## Sb2SSeTe (space group No. 160), 2D sheet, thickness 1 layer
LDA results
theoretical E_gap: 0.9 eV

## CrSiTe3 (space group R-3), Ga substituting for Si, 1 in 6
r2SCAN results
remark: doubtful: it includes the strain energy of another functional's geometry
ΔE_sub: 0.4 eV

## InGa5N6 (space group No. 156), oxygen at the nitrogen position (site 1 of 6), 1 out of 18
PBE results
lattice parameter along the a axis: 3.281 Å
lattice parameter c: 16.18 Å
average distance from the dopant site to its 4 nearest neighbors: 2.083 Å
per-atom volume change ΔV/V0: 0.960 %

## Al, (0001) surface slab, about 12 Å thick, with nickel in place of the outermost aluminum
PBE results
N(E) within ~0.2 eV of EF: 0.610 states/eV per atom

## La2MgIn9 (space group P-3m1)
PBE results
density: 6.837 g/cm^3
mean nearest-neighbour distance: 3.310 Å
lattice parameter along the a axis: 6.693 Å
lattice parameter c: 8.361 Å
average bond length from La to its 12 closest atoms: 3.393 Å
average bond length from Mg to its 12 closest atoms: 3.324 Å

## ZrTi4N5 (space group Immm)
MACE-MPA-0 (machine-learned potential) results
ΔEf: -1.7 eV per atom

## MgMnS2(010) (space group No. 8), 3.6 Å thick layer
SevenNet-0 (machine-learned potential) results
remark: not the ground state
γ_surf: 0.3 J/m^2

## HfS3 (space group No. 11)
PBE+D3(BJ) results
lattice parameter along the a axis: 5.045 Å
b lattice parameter: 3.573 Å
lattice parameter c: 8.875 Å
density: 5.747 g/cm^3
mean nearest-neighbour distance: 2.333 Å
lattice angle β of the conventional cell: 97.13 degrees
experimental value: a = 5.114, b = 3.608, c = 8.974 Å (monoclinic ZrSe3-type, powder XRD, on the paper's own axes), density = 5.7 g/cm³